Compound & Space group & Method & Heat of formation [eV/atom] & lab value \\
\hline
ScY$_{3}$P$_{4}$ & Cmmm, no. 65 & r2SCAN & -1.8 & - \\
Sc4MgPtCu2 & R-3m & r2SCAN & -0.5 & - \\
Sr3AlBi3 & Cmce & r2SCAN+rVV10 & -0.9 & - \\
Pr$_{4}$LiGe$_{4}$ & Pnma, no. 62 & r2SCAN & -0.9 & - \\
AgAu5Zn2 & Immm & r2SCAN & -0.1 & - \\
C$_{2}$H$_{7}$CmO$_{8}$S & P-1, no. 2 & r2SCAN+rVV10 & -1.4 & - \\
Ga$_{3}$AuLa$_{3}$ & C2/m, no. 12 & r2SCAN & -0.8 & - \\
rhombohedral lead orthophosphate & - & r2SCAN+rVV10 & -2.1 & Pb3(PO4)2 (C2/c): formation enthalpy = -2594 kJ/mol, or -2.068 eV/atom (298.15 K) \\
RhZnCuO$_{4}$ & Imma, no. 74 & r2SCAN+U & -1.1 & - \\
Sn$_{4}$Ni$_{4}$Sr$_{3}$ & Immm, no. 71 & r2SCAN & -0.4 & - \\
NdBaNaGe$_{3}$O$_{9}$ & P2$_{1}$2$_{1}$2$_{1}$, no. 19 & r2SCAN & -2.4 & - \\
Mg$_{6}$PbO$_{8}$ & Fm-3m, no. 225 & r2SCAN & -2.5 & - \\
La2Pd5Zn2 & P4/mmm & r2SCAN & -0.7 & - \\
NbC2H6SeCl5 & Cmc21 & r2SCAN+rVV10 & -0.7 & - \\
Ag$_{2}$BaSiSeS$_{3}$ & Cm, no. 8 & r2SCAN & -1.0 & - \\
Fe2SnBr8 & C2/m & r2SCAN+U+rVV10 & -0.7 & - \\
Al$_{3}$Na$_{4}$Si$_{9}$O$_{24}$Cl & P1, no. 1 & r2SCAN & -3.0 & - \\
Sr2GeSbTe5 & Cmc21 & r2SCAN+rVV10 & -0.9 & - \\
Ba$_{3}$NBr$_{3}$ & C2/m, no. 12 & r2SCAN+rVV10 & -1.9 & - \\
Cu$_{2}$Fe$_{3}$SnP$_{6}$O$_{24}$ & P1, no. 1 & r2SCAN+U & -2.0 & - \\
Zn$_{8}$Sc & I4/mmm, no. 139 & r2SCAN & -0.1 & - \\
TiCrCeO$_{6}$ & P4$_{2}$nm, no. 102 & r2SCAN+U & -2.9 & - \\
CrF$_{5}$ (chromium(V) fluoride) & P2$_{1}$, no. 4 & r2SCAN+U+rVV10 & -2.3 & CrF5 (Pbcm): formation enthalpy = -1244 kJ/mol (give or take 0.021, at 298 K, from gas-phase and heterogeneous equilibria) \\
NpMnKSe$_{3}$ & P2$_{1}$/m, no. 11 & r2SCAN+rVV10 & -1.5 & - \\